VMnFeAl (F-43m): calculated and measured properties

### Net moment
| source | value | notes |
|---|---|---|
| PBEsol | 0.24 μB/atom | calculated |
| WC | 0.239 μB/atom | calculated |
| PBEsol+SOC | 0.24 μB/atom | calculated |
| LDA | 0.156 μB/atom | calculated |
| rev-vdW-DF2 | 0.243 μB/atom | calculated |
| r2SCAN | 1.02 μB/atom | calculated |
| measured | 0.21 μB | saturation moment per atom, quaternary Heusler with Fe/Mn disorder, 3 K, isothermal magnetization |